Calculated properties

C15 NbCo2 (Fd-3m) / r2SCAN / magnetic moment: 1.11 μB per atom
wolframite-type scandium niobate (P2/c) / r2SCAN / lattice thermal conductivity along a at 300 K by the Boltzmann equation in r2SCAN: 8.78 W/(m K) / lattice thermal conductivity along b at 300 K by the Boltzmann equation in r2SCAN: 5.70 W/(m K) / lattice thermal conductivity along c at 300 K by the Boltzmann equation in r2SCAN: 10.46 W/(m K) / free path beyond which half of the heat is carried at 300 K by the Boltzmann equation in r2SCAN: 22.8 nm / mean lattice thermal conductivity with one isotope of each element at 300 K by the Boltzmann equation in r2SCAN: 8.32 W/(m K) / share of the heat-carrying phonons' scattering that is by four-phonon collisions at 300 K by the Boltzmann equation in r2SCAN: 4.0 %
Ga2Ti7O6 (C2/m) / anisotropic Eliashberg theory in r2SCAN / superconducting temperature by anisotropic Eliashberg theory in r2SCAN, with any correction for spin-orbit coupling: 0.3 K
Hf3Ni4Si4 (Immm) / the Boltzmann equation for a metal (on r2SCAN's electron-phonon coupling, with PBEsol's spin-orbit correction) / mean free path of electrons at 300 K in r2SCAN, with any correction for spin-orbit coupling: 21.8 nm / phonon-limited resistivity at 300 K: 35.92 μΩ cm / resistivity at 300 K of a square wire 8 nm wide in r2SCAN, with any correction for spin-orbit coupling: 60.1 μΩ cm / Drude lifetime of the electrons at 300 K in r2SCAN, with any correction for spin-orbit coupling: 43.2 fs / ratio of the highest to the lowest resistivity by direction in r2SCAN, with any correction for spin-orbit coupling: 4.92 / phonon-limited resistivity at 300 K along the best direction in r2SCAN, with any correction for spin-orbit coupling: 23.44 μΩ cm
dipotassium molybdate (C2/m) / r2SCAN / volume: 18.1 Å³ per atom; vs observed: volume 18.21 Å³/atom (diffraction)
NaBi2FeO6 (R3) / Boltzmann equation in the hybrid HSE06 (remark: without scattering by spins) / ratio of the lattice thermal conductivity in HSE06 at 300 K in the best direction to that in the worst: 1.17 / lattice thermal conductivity in HSE06 at 300 K in the worst direction: 2.68 W/(m K) / mean lattice thermal conductivity at 300 K by the Boltzmann equation in HSE06: 2.98 W/(m K)
praseodymium aluminate (R-3c) / r2SCAN / volume: 10.8 Å³ per atom; vs observed: volume 10.78 Å³/atom (diffraction)
stannite-type Cu2ZnSiTe4(101) surface / r2SCAN+rVV10 / surface energy: 0.56 J/m²
TiTa6Nb2 (P-3m1) / the Boltzmann equation for a metal (on r2SCAN's electron-phonon coupling, with PBEsol's spin-orbit correction) / mean free path of electrons at 300 K in r2SCAN, with any correction for spin-orbit coupling: 1.7 nm / phonon-limited resistivity at 300 K: 62.41 μΩ cm / resistivity at 300 K of a square wire 8 nm wide in r2SCAN, with any correction for spin-orbit coupling: 66.2 μΩ cm / Drude lifetime of the electrons at 300 K in r2SCAN, with any correction for spin-orbit coupling: 3.9 fs / ratio of the highest to the lowest resistivity by direction in r2SCAN, with any correction for spin-orbit coupling: 1.31 / phonon-limited resistivity at 300 K along the best direction in r2SCAN, with any correction for spin-orbit coupling: 57.51 μΩ cm
Sc4Pd3Cu (P4/mmm) / r2SCAN / phonon-limited resistivity at 300 K: 16.2 μΩ cm
Mg3MnTe4 (Pmm2), temperature: 300 / Boltzmann equation in r2SCAN (remark: without scattering by spins) / mean lattice thermal conductivity in r2SCAN at 300 K: 12.7 W/(m K) / lattice thermal conductivity in its worst direction at 300 K by the Boltzmann equation in r2SCAN: 12.26 W/(m K) / ratio of the best direction's lattice thermal conductivity to the worst's at 300 K by the Boltzmann equation in r2SCAN: 1.06
Ni13Zn3 (Im-3m) / r2SCAN / magnetic moment: 0.46 μB per atom
Ir3Zn5 (Cmmm) / Ziman's formula (on r2SCAN's electron-phonon coupling, with PBEsol's spin-orbit correction) / rise of the phonon-limited resistivity with temperature at 300 K in r2SCAN, with any correction for spin-orbit coupling: 0.347 % per K
Rb4TeO5 (I4) / Boltzmann equation in r2SCAN / mean width of the phonons, as a share of their frequency, at 300 K by the Boltzmann equation in r2SCAN: 45.99 %
Al6C3N2 (R-3m), temperature: 300, grain: 20 / HSE06 / lattice thermal conductivity along c at 300 K by the Boltzmann equation in HSE06: 22.87 W/(m K)
ScSb3Te6 (R-3m), temperature: 900, bands: hse06, doping: 19 / Boltzmann transport at a constant relaxation time (r2SCAN's bands fitted to HSE06's, with spin-orbit coupling) / Seebeck coefficient with 10¹⁹ holes per cm³ at 900 K from the bands alone: 487 μV/K / conductivity mass with 10¹⁹ holes per cm³ at 900 K: 1.05 mₑ / complexity factor with 10¹⁹ holes per cm³ at 900 K: 2.1 / peak power factor with holes at 900 K for 10 fs: 36.1 μW/(cm K²) / peak power factor with holes at 900 K for 10 fs along the best axis: 43.5 μW/(cm K²) / ratio of the best axis's peak power factor with holes at 900 K to the worst axis's at that doping: 2.0
X2-Dy2SiO5 / PBE0 / static dielectric constant: 10.7
Zr3AlO(211) surface (Pm-3m) / r2SCAN / surface energy: 1.51 J/m²
AlCrO3 (C2/c), (310) surface / r2SCAN+U / surface energy: 1.56 J/m²
K2Mg2Si2O7 (P-31m) / r2SCAN / formation energy: -2.82 eV per atom
dizirconium silicide (I4/mcm) / PBEsol / volume: 18.9 Å³ per atom; vs observed: volume 19.29 Å³/atom (diffraction)
ZrTa3C4 (R-3m) / r2SCAN / formation energy: -0.79 eV per atom
ZnTi4N3 (P63/mmc) / r2SCAN, Reuss's bound at 300 K / Reuss bulk modulus at 300 K by r2SCAN: 189.8 GPa
Mg2Ga5 (I4/mmm) / r2SCAN / shear modulus: 36 GPa / Young's modulus: 91 GPa
V3SiC (Cmcm) / phonons alone in r2SCAN, at 300 K / mean free path of electrons at 300 K in r2SCAN, with any correction for spin-orbit coupling: 3.4 nm / phonon-limited resistivity at 300 K: 48.93 μΩ cm
Pd4Cu3Al2(110) surface (I4/mmm) / r2SCAN / work function: 4.82 eV
nickel triphosphide (Im-3) / r2SCAN / bulk modulus: 127 GPa
ScAu (Pm-3m), (110) surface / r2SCAN+rVV10 / surface energy: 1.43 J/m²
Ba2DyReO6 (Fm-3m) / r2SCAN / formation energy: -2.94 eV per atom
ThHfN2 (R-3m) / r2SCAN, from the Fermi surface / mean plasma frequency: 4.75 eV
ScNi4In (F-43m) / r2SCAN / shear modulus: 71 GPa / Young's modulus: 185 GPa
Zn2PN3 (Cmc21) / HSE06 / calculated least direct gap: 5.02 eV